First-principles data

[r²SCAN+rVV10] tetradymite-type Bi2SeTe2 [R-3m, #166]: average volume per atom = 33.0 Å^3/atom
[rVV10] NbW3Se7Te [P3m1]: E_form = -0.46 eV atom⁻¹
[PET-OMat-S (machine-learned potential)] In3Ni2Mn [P4/mmm, #123], under 6 GPa: average volume per atom = 15.0 Å^3/atom
[BLYP] GaFe5 [P4/mmm, #123]: total magnetic moment per atom = 1.78 μB per atom
[r²SCAN+D3(BJ)] PtZrS4 [P2/m, #10], [001] axis strained uniaxially by -1%: orientationally averaged effective hole mass (harmonic average) = 0.627 m_0, energy difference ΔE with respect to the unstrained lattice = 0.597 meV per atom, σ_uniaxial (tensile > 0) = -0.928 GPa
[MVS] Y4SrSe5 [R-3m, #166], applied [0001]–[1-100] shear of +1.5%: DOS within ~0.2 eV of E_F = 0.369 states/eV per atom
[TPSS] HgFe4Ta [F-43m, #216]: total magnetic moment per atom = 1.16 μB per atom
[DFT-PBEsol] HfNi7 [P-6m2]: cell length a = 5.076 Å, length of lattice vector c = 4.093 Å, crystal density = 10.71 g/cm³, mean nearest-neighbour (NN) spacing = 2.465 Å, shortest Ni–neighbor distance in the first coordination shell = 2.393 Å, maximum first-shell Ni–neighbour separation r_max = 2.683 Å
[r²SCAN-L] InGa6As3Sb4 [R3m]: calculated electronic band gap = 0.00 eV
[PBEsol+DMFT] VTi3S6 [R-3, #148]: maximum dynamically screened moment of a d shell in the paramagnetic state = 2.088 Bohr magnetons, maximum equal-time d-shell moment = 2.498 Bohr magnetons
[DFT-r2SCAN] NiPtCoSi3 [Pmm2, #25], [100] axis strained uniaxially by -1.2%: cell length a = 3.683 Å, lattice constant b = 3.808 Å, length of lattice vector c = 5.769 Å, crystal density = 8.146 g/cm³, mean nearest-neighbour (NN) spacing = 2.319 Å, shortest Si–neighbor distance in the first coordination shell = 2.239 Å
[PBEsol+DMFT] Pt5CoFe [R3m, #160]: maximum dynamically screened moment of a d shell in the paramagnetic state = 2.748 Bohr magnetons, maximum equal-time d-shell moment = 2.931 Bohr magnetons
[PBEsol+DMFT] Ni3PtBa2 [R-3m, #166], [0001] axis strained uniaxially by -2%: calculated electronic band gap = 0.00 eV
[DFT-HSE06] PbSnFe [Ima2, #46], constrained to the RuSnPb lattice: DOS within ~0.2 eV of E_F = 0.388 states/eV per atom, spin polarization ratio near the Fermi energy = -22.25 %, maximum local spin moment = 3.001 Bohr magnetons
[r²SCAN+D3(BJ)] C4H5N3O2 [P1, #1], under 2 GPa: cell length a = 3.594 Å, lattice constant b = 5.493 Å, length of lattice vector c = 6.140 Å, crystal density = 1.794 g/cm³, mean nearest-neighbour (NN) spacing = 1.169 Å, shortest H–neighbor distance in the first coordination shell = 1.077 Å; vs experiment: C4H5N3O2 (P1): a = 3.898, b = 5.723, c = 6.267 Å (single crystal, 104.8 K, single-crystal X-ray diffraction, on the paper's own axes)
[HISS] Al2Bi3ScO9 [C2/m, #12], constrained to the ScBi3Fe2O9 lattice: calculated electronic band gap = 3.12 eV
[MACE-MPA-0 (machine-learned potential)] chalcopyrite copper aluminium diselenide, under biaxial strain of -1.5% in the (100) plane: average volume per atom = 22.0 Å^3/atom; vs experiment: unstrained CuAlSe2 (I-42d): volume 21.54 Å³/atom (diffraction)
[DFT-PBEsol] Ru2LaSiP [I4mm, #107]: E_form = -1.03 eV atom⁻¹
[PET-MAD-S 1.6+D3(BJ) (machine-learned potential)] GeSn2S4Se2 [C2/m]: Hill shear modulus = 18.77 GPa, VRH Young's modulus = 48.36 GPa, Poisson's ratio (Voigt–Reuss–Hill average) = 0.288
[HISS] Sn5C4O [R-3m, #166]: DOS within ~0.2 eV of E_F = 0.157 states/eV per atom
[rSCAN] HfCu2Cs2Te4 [C222, #21]: electron effective mass = 0.67 m_0
[PET-MAD-S 1.6 (machine-learned potential)] Ir2ZrSiGe [I4mm, #107], -4.5% [001] uniaxial strain, lateral dimensions fixed: energy difference ΔE with respect to the unstrained lattice = 40.16 meV per atom, σ_uniaxial (tensile > 0) = -17.97 GPa
[PET-OMat-S (machine-learned potential)] Sn4Rh5CoSc4 [Pm, #6]: E_form = -0.80 eV atom⁻¹
[EAM (force field)] D019 WCo3 [P63/mmc], +0.8% biaxial strain in the (10-10) plane: energy difference ΔE with respect to the unstrained lattice = -47.87 meV per atom, mean biaxial stress (tension positive) = -7.851 GPa